Calculated properties

| crystal | space group | system | functional | V/N [Å³ per atom] | measured |
|---|---|---|---|---|---|
| HfTe6Ti2 | P-31m | (0001) plane strained biaxially by +1.2% | rev-vdW-DF2 | 28.1 | - |
| SrMgYTaO6 | F-43m | - | DFT (r2SCAN) | 12.2 | - |
| CaCoNiSi2 | Imma | - | SevenNet-0 (machine-learned potential) | 15.2 | - |
| BaPb2Te3 | P-3m1 | - | AM05 | 36.6 | - |
| O30W6Zr7 | P3 | - | hybrid DFT (HSE06) | 13.9 | - |
| S2Se2TiW | P3m1 | - | r²SCAN+rVV10 | 20.0 | - |
| CaIrO3 | P6322 | at 6 GPa | MACE-MPA-0 (machine-learned potential) | 13.0 | CaIrO3 (Cmcm) at ambient pressure: volume 11.30 Å³/atom (100 K, diffraction) |
| IrSiTi | Pnma | at p = 10 GPa | DFT (PBEsol) | 13.7 | - |
| PtS4Sn | P-4m2 | +2% [001] uniaxial strain | hybrid DFT (HSE06) | 22.1 | - |
| Pt2S2Se4V | P-3m1 | alternating spin-up and spin-down (10-10) planes | rev-vdW-DF2 | 19.8 | - |
| AgCu5Ru2 | P3m1 | -1.5% [0001] uniaxial strain | LAK | 13.6 | - |
| GeSi | I-4 | - | DFT (r2SCAN) | 21.3 | - |
| GaSr3 | P4/mmm | - | DFT (PBEsol) | 39.3 | - |
| CdHg2Se5Zn2 | R3m | - | PET-OMat-S (machine-learned potential) | 27.7 | - |
| Pb7S5Se2 | C2/m | - | DFT (PBEsol) | 26.5 | - |
| Ga3In2P5 | Cm | +2.4% [010] uniaxial strain | GFN1-xTB (tight binding) | 23.9 | - |